Calculated properties

Q: What does r2SCAN+U give for CuTi2O5 [C2/c]?
A: The ΔEf is -2.59 eV atom⁻¹.

Q: What does r2SCAN+rVV10 give for Cs2FeAuBr6 [I4/mmm]?
A: The ΔEf is -1.13 eV atom⁻¹.

Task: estimate the r²SCAN result for CSi3Yb5 [P63/mcm, no. 193].
Answer: ΔEf -0.48 eV atom⁻¹

Task: estimate the r²SCAN result for GaHO2 [R3m, no. 160].
Answer: ΔEf -1.70 eV atom⁻¹
Measurements on GaHO2 (Pnma) find a formation enthalpy of -705.1 kJ/mol (powder, from solubility measurements and heat-capacity entropy).